{"formula": "RbMg4Sb3", "sg": "P4/mmm", "case": "ε_[001] = +0.5%, uniaxial", "xc": "r2SCAN+D4", "calculated smallest direct gap [eV]": 1.484}
{"formula": "S", "sg": "P3221", "case": "+0.5% uniaxial strain along [0001]", "xc": "rev-vdW-DF2", "remark": "doubtful: it relaxed to a cell whose proportions differ from the given one's by over 8%", "calculated smallest direct gap [eV]": 1.844}
{"formula": "Al2Ga3N3As2", "sg": "C2", "case": "+3% biaxial strain parallel to (001)", "xc": "DFT (r2SCAN)", "calculated smallest direct gap [eV]": 1.308}
{"formula": "ordered Mg0.25Cd0.25Hg0.5Se", "sg": "P3m1", "xc": "r2SCANh", "calculated smallest direct gap [eV]": 0.602}
{"formula": "ZrSn2S2Se4", "sg": "Cm", "case": "external pressure of 4 GPa", "xc": "ωB97X", "calculated smallest direct gap [eV]": 5.647}
{"formula": "C4Cl3CoO4Ge", "sg": "R3", "xc": "DD-r2SCANH", "calculated smallest direct gap [eV]": 6.749}
{"formula": "HgSb2SeSCl2", "sg": "Cm", "case": "-1% biaxial strain parallel to (100)", "xc": "PBEsol+D3", "calculated smallest direct gap [eV]": 1.158}
{"formula": "AgGa2PSe2", "sg": "I-4m2", "case": "-0.5% biaxial strain parallel to (001)", "xc": "hybrid DFT (HSE06)", "calculated smallest direct gap [eV]": 1.340, "energy relative to the unstrained cell [meV/atom]": 0.379, "mean in-plane stress, positive in tension [GPa]": -0.461}
{"formula": "ZnSnP2", "sg": "Aem2", "xc": "B1WC", "calculated smallest direct gap [eV]": 1.282, "experiment": "ZnSnP2 (chalcopyrite, I-42d): band gap = 1.66 eV (at Γ)"}
{"formula": "BeCd3SeTe3", "sg": "Amm2", "xc": "LAK", "calculated smallest direct gap [eV]": 1.612}
{"formula": "CaMgTi4O10", "sg": "Amm2", "xc": "hybrid DFT (HSE06)", "calculated smallest direct gap [eV]": 4.699, "hole mass (harmonic mean over directions) [m_e]": 2.107}
{"formula": "cubic BaSi2", "case": "external pressure of 1.5 GPa", "xc": "hybrid DFT (HSE06)", "calculated smallest direct gap [eV]": 0.371, "experiment": "BaSi2 (Pnma): smallest direct gap = 1.39 eV (film, 500 nm, 295 K, direct absorption edge from photocurrent spectrum)"}
{"formula": "AgCuBrI", "sg": "P3m1", "xc": "TM", "calculated smallest direct gap [eV]": 0.763}
{"formula": "Rb2ZnPo2", "sg": "Ibam", "xc": "TPSS", "calculated smallest direct gap [eV]": 1.494}
{"formula": "Cs3AuGe4", "sg": "Pmmn", "case": "-0.5% uniaxial strain along [010]", "xc": "DFT (LDA)", "calculated smallest direct gap [eV]": 1.037}
{"formula": "LaBiIn2O6", "sg": "Pmn2_1", "xc": "hybrid DFT (HSE06)", "calculated smallest direct gap [eV]": 4.081, "median energy of the optical transitions [eV]": 7.902}
{"formula": "SbIn3S4Te2", "sg": "Cm", "xc": "LMBJ", "calculated smallest direct gap [eV]": 2.207}
{"formula": "Mg2InSbN4", "sg": "Pmn2_1", "xc": "evGW@r2SCAN", "calculated smallest direct gap [eV]": 2.439}
{"formula": "Sc2CuAgO4", "sg": "C2/m", "case": "external pressure of 3 GPa", "xc": "hybrid DFT (HSE06)", "calculated smallest direct gap [eV]": 3.810}
{"formula": "Al3B2As5", "sg": "I-4m2", "xc": "hybrid DFT (HSE06)", "calculated smallest direct gap [eV]": 1.273, "hole mass (harmonic mean over directions) [m_e]": 0.284}
{"formula": "C2H12F6N6Ti", "sg": "C2/m", "case": "external pressure of 4 GPa", "xc": "HSE06+D3(BJ)", "calculated smallest direct gap [eV]": 4.088}
{"formula": "MgGa2O4", "sg": "Pnma", "case": "+2.25% [100]/[010] shear strain", "xc": "hybrid DFT (HSE06)", "calculated smallest direct gap [eV]": 4.927}
{"formula": "ordered Cd0.25Hg0.25Zn0.5S", "sg": "I-42m", "case": "ε_[001] = -1%, uniaxial", "xc": "hybrid DFT (HSE06)", "calculated smallest direct gap [eV]": 2.058, "energy relative to the unstrained cell [meV/atom]": 0.374, "uniaxial stress, positive in tension [GPa]": -0.433}
{"formula": "Bi3SbSe2Te4", "sg": "Pm", "xc": "DFT (LDA)", "remark": "doubtful: the gap is so narrow that the bands may be crossed or inverted", "calculated smallest direct gap [eV]": 0.087}